Calculated properties

Experiment gives Ba3Cr2O8 (R-3m) a volume of 15.74 Å³/atom (diffraction). PBEsol gives Ba$_{3}$Cr$_{2}$O$_{8}$ (No. 166) a volume of 15.2 Å³ per atom. Measurements on SrTiO3 (Pm-3m) find a shear modulus of 117 GPa (perovskite, isotropic aggregate), a Young's modulus of 267 GPa, a Poisson's ratio of 0.236, a C11 of 322 GPa (cubic perovskite, resonant ultrasound spectroscopy) and a C12 of 103 GPa (cubic perovskite, 298 K). vdW-DF-cx gives cubic SrTiO3 (Pm-3m) an isotropic shear modulus of 119 GPa, an isotropic Young's modulus of 293 GPa, an isotropic Poisson's ratio of 0.234, an elastic constant C11 of 347 GPa, an elastic constant C12 of 102 GPa and an elastic constant C13 of 102 GPa. In the lab, CsBi3Se5 (Pnma) shows a = 22.74, b = 4.171, c = 12.472 Å (293 K, diffraction, on the paper's own axes). r2SCAN+D4 gives CsBi3Se5 (Pnma) a lattice constant a of 22.744 Å, a lattice constant b of 4.161 Å and a lattice constant c of 12.444 Å. As measured, CaMoO4 (I41/a) has a static permittivity of 10.79. LDA predicts that powellite (CaMoO$_{4}$) has a static dielectric constant of 12.1.